TaPt3 (Fmmm) by DFT (PBEsol) -> V/N 15 Å³/atom; vs observed: TaPt3 (Pmmn): volume = 15.39 Å³/atom (diffraction)
Cs2RuClBr5 (I4mm) by optB88-vdW -> V/N 32 Å³/atom
Be2CdZn2S5 (R3m), 4 GPa by DFT (PBEsol) -> V/N 17 Å³/atom
Ti3Rh5 (P4/mmm) by SevenNet-l3i5 (machine-learned potential) (remark: doubtful: it relaxed to a cell whose proportions differ from the given one's by over 8%) -> V/N 15 Å³/atom; vs observed: Ti3Rh5 (Pbam): volume = 14.24 Å³/atom (diffraction)
Hg2Zn4S3Se3 (P3m1), +1% uniaxial strain along [0001] by hybrid DFT (HSE06) -> V/N 24 Å³/atom
Fe2CoNiPd4P4 (I-42m) by DFT (r2SCAN) -> V/N 13 Å³/atom
Ta3Nb3MoW2Mn3 (Imm2) by DFT (PBEsol) -> V/N 15 Å³/atom
WMoGeSi3 (Amm2) by r2SCAN+SOC -> V/N 14 Å³/atom